Computed values

Task: estimate the DFT-r2SCAN result for Fe6P2H (Fm-3m).
Answer: volume 10.8 Å³/atom

Task: estimate the r²SCAN+rVV10 result for tetragonal La5P4Br (I4/m).
Answer: volume 27.7 Å³/atom

Q: What does DFT-r2SCAN give for orthorhombic V2SiO4 (Cmmm)?
A: The volume is 10.4 Å³/atom.

Task: estimate the DFT-r2SCAN result for hexagonal Ta5Ga3N (P63/mcm).
Answer: volume 14.9 Å³/atom

Q: What does DFT-PBEsol give for trigonal LiHf3Re2 (P-3m1)?
A: The volume is 17.1 Å³/atom.

Task: estimate the DFT-r2SCAN result for tetragonal Mn4Fe3B4 (P-4m2).
Answer: volume 9.3 Å³/atom

Q: What does DFT-r2SCAN give for orthorhombic CaCo2O4 (Cmcm)?
A: The volume is 9.4 Å³/atom.

When Si3N4 (P63/m) is measured, the volume is 10.39 Å³/atom (150 K, diffraction).
Task: estimate the r²SCAN+rVV10 result for β-Si3N4 (P63/m).
Answer: volume 10.4 Å³/atom